Calculated properties

Q: What does optB88-vdW give for 1:2 ordered perovskite barium magnesium tantalum oxide?
A: The cell volume per atom is 13.8 Å³ per atom.
Measurements on it find a volume of 13.65 Å³/atom (diffraction).

Q: What does r2SCAN give for alpha-zirconium monosilicide?
A: The ΔE_f is -0.98 eV per atom.
In the lab, it shows a formation enthalpy of -35.3 kcal/mol (B27, 298 K).

Q: What does revPBE+D3 give for Ag8SnSe6 (space group Pmn21) (remark: it relaxed far from the starting structure)?
A: The a is 7.815 Å, the cell length b is 7.655 Å and the lattice parameter c is 10.893 Å.
In experiments on Ag8SnSe6 (Pmn21), a = 11.07 Å (β', 298 K, on the paper's own axes).

Q: What does PBEsol give for sodium iodide (space group Fm-3m)?
A: The isotropic shear modulus is 9.17 GPa, the orientation-averaged Young's modulus is 23.3 GPa, the isotropic Poisson's ratio is 0.272, the elastic stiffness constant C11 is 35.9 GPa, the elastic stiffness constant C12 is 7.6 GPa and the elastic stiffness constant C13 is 7.6 GPa.
Measurements on it find a shear modulus of 8.6 GPa (rock salt, single crystal, 295 K, Hill average of single-crystal constants, ultrasonic pulse), a Young's modulus of 22 GPa, a Poisson's ratio of 0.274 (298.15 K), a C11 of 30.2 GPa (rocksalt) and a C12 of 9.12 GPa (single crystal, 300 K).

Q: What does PBEsol, harmonic, on the crystal relaxed again in that give for skutterudite cobalt triarsenide (remark: without LO-TO splitting)?
A: The highest-frequency Γ mode without LO–TO splitting is 326 cm-1.

Q: What does r²SCAN0 give for A15 Nb3Au?
A: The cell volume per atom is 17.6 Å³ per atom.
When Nb3Au (Pm-3n) is measured, the volume is 17.56 Å³/atom (diffraction).

Q: What does revTPSS give for strontianite (SrCO3) (space group Pnma)?
A: The cell volume per atom is 13.1 Å³ per atom.
Experimentally, it has a volume of 12.95 Å³/atom (diffraction).

Task: estimate the optB88-vdW result for alpha-Fe2O3 (space group R-3c).
Answer: a 4.990 Å and lattice parameter c 13.789 Å
Experiment gives it a = 5.025, c = 13.735 Å (hematite, corundum type).

Q: What does r²SCANh give for zircon-type terbium orthovanadate?
A: The cell volume per atom is 13.3 Å³ per atom.
In the lab, TbVO4 (I41/amd) shows a volume of 13.58 Å³/atom (diffraction).

Task: estimate the rVV10 result for NbFeSb (space group F-43m).
Answer: elastic stiffness constant C33 294 GPa, elastic stiffness constant C44 63.4 GPa and elastic stiffness constant C66 63.4 GPa

Task: estimate the PBE result for YAuGe (space group P6_3mc).
Answer: ΔE_f -0.85 eV per atom

Task: estimate the r²SCAN+D3 result for PbFeO(BO3) (space group Pnma).
Answer: a 6.924 Å, cell length b 5.954 Å and lattice parameter c 8.426 Å
Measurements on it find a = 7.009, b = 5.941, c = 8.334 Å (X-ray diffraction, on the paper's own axes).

Q: What does RPA give for Heusler Mn2VAl (space group Fm-3m) (on the r2SCAN structure) (remark: from α-Mn)?
A: The ΔE_f is -0.24 eV per atom.

Task: estimate the PBEsol result for Ni (space group Fm-3m).
Answer: magnetization M 0.63 μ_B/atom
Experimentally, it has a saturation moment per atom of 0.6 μB (fcc).

Q: What does MS2, Reuss's bound, as under hydrostatic pressure give for tetragonal CsPb2Br5?
A: The bulk modulus K is 12 GPa.
Experiment gives it a bulk modulus of 11.5 GPa (tetragonal layered, high-pressure diffraction).

Q: What does r2SCAN give for tritantalum pentanitride (space group Cmcm)?
A: The a is 3.874 Å, the cell length b is 10.263 Å and the lattice parameter c is 10.297 Å.
When Ta3N5 (Cmcm) is measured, a = 3.886, b = 10.212, c = 10.262 Å (diffraction, on the paper's own axes).

Q: What does MACE-MPA-0 (a learned potential that was trained on PBE), at its own relaxed structure and not DFT's give for sodium chlorate (space group P2_13)?
A: The ΔE_f is -0.61 eV per atom.
As measured, it has a formation enthalpy of -366 kJ/mol (298 K).

Q: What does HSEsol give for gillespite (BaFeSi4O10)?
A: The calculated min. direct gap is 4.21 eV.

Task: estimate the LDA result for Cs2ZnGe3Te8 (space group P2_12_12_1).
Answer: calculated min. direct gap 0.32 eV
When it is measured, the band gap is 1.07 eV (orthorhombic).

Task: estimate the PBE result for hardystonite (Ca2ZnSi2O7).
Answer: a 7.895 Å and lattice parameter c 5.056 Å
Experiment gives it a = 7.85, c = 5 Å (hardystonite, X-ray diffraction).

Q: What does HSE06 give for rhombohedral potassium iodate (space group R3m) (remark: of the electrons alone, at long wavelengths)?
A: The refractive index is 1.74 and the Δn is 0.122.
When KIO3 (monoclinic) is measured, the refractive index is 1.832 (single crystal, at 589 nm, greatest principal value).

Task: estimate the r2SCAN result for pyrite FeS2 (space group Pa-3).
Answer: magnetization M 0.00 μ_B/atom

Task: estimate the PBE+D3 result for pyrite-type osmium ditelluride.
Answer: cell volume per atom 21.9 Å³ per atom
Experimentally, it has a volume of 21.81 Å³/atom (diffraction).

Q: What does r²SCAN0 give for Ta4AlC3 MAX phase?
A: The a is 3.114 Å and the lattice parameter c is 24.051 Å.
In the lab, it shows a = 3.087, c = 23.7 Å (β (413 MAX phase)).